First-principles data

Q: What does r2SCAN give for the (100) surface of LiSc (P4/nmm) (6.4 Å film)?
A: The WF is 2.9 eV.

Q: What does r2SCAN give for a sheet of ZrSnSe$_{4}$ (P2/m, no. 10) (3 ML)?
A: The WF is 6.1 eV.

Task: estimate the r2SCAN+D3(BJ) result for the InSb(0 1 0) surface (Pmmn, no. 59) (thickness t = 12.2 Å).
Answer: WF 4.4 eV
In experiments on InSb (zinc blende, F-43m), the work function is 4.77 eV.

Q: What does PBEsol give for a (111) film of La2MnGa6 (about 10 Å thick (on the ordered crystal's own axes), with Cd for the outermost Ga)?
A: The WF is 3.9 eV.

Task: estimate the LDA result for a sheet of BP (P6$_{3}$/mmc, no. 194) (5 ML) (remark: doubtful).
Answer: WF 5.3 eV

Q: What does MS2 give for the GeSi$_{4}$C(11-20) surface (P3m1, no. 156) (thickness t = 5.4 Å) (remark: doubtful)?
A: The WF is 5.0 eV.

Task: estimate the PBE result for the TiNbCN(11-20) surface (R3m, no. 160) (thickness t = 4.6 Å).
Answer: WF 3.8 eV

Q: What does PBEsol give for the Zr$_{2}$TiN$_{3}$(10-10) surface (P-3m1, no. 164) (thickness t = 5.5 Å)?
A: The WF is 3.6 eV.

Task: estimate the PBEsol result for the CuAl$_{5}$(1 0 0) surface (Cmmm, no. 65) (thickness t = 5.9 Å).
Answer: WF 4.5 eV

Task: estimate the PBEsol result for a (110) film of Nb (ca. 12 Å thick).
Answer: WF 4.6 eV

Q: What does PBE give for the (001) surface of ScHf4N5 (I4/m) (9.0 Å film)?
A: The WF is 2.2 eV.

Task: estimate the PBE result for the (11-20) surface of Ti3NbAl2C2 (P3m1) (7.7 Å film).
Answer: WF 3.3 eV

Task: estimate the PBEsol+SOC result for a sheet of Ga$_{2}$PBr.
Answer: WF 5.3 eV

Q: What does PBE+D3(BJ) give for the Sn$_{3}$Si$_{2}$CGe$_{4}$(1 0 0) surface (Imm2, no. 44) (thickness t = 6.0 Å)?
A: The WF is 4.4 eV.

Task: estimate the PBEsol result for the (100) surface of PdSe2 (Pa-3) (15.8 Å film).
Answer: WF 4.9 eV
In the lab, PdSe2 (puckered pentagonal layered, Pbca) shows a work function of 4.88 eV (film, 20 layers, Kelvin probe force microscopy).

Task: estimate the PBEsol result for the MgSiN$_{2}$(10-10) surface (R-3m, no. 166) (thickness t = 5.7 Å).
Answer: WF 5.1 eV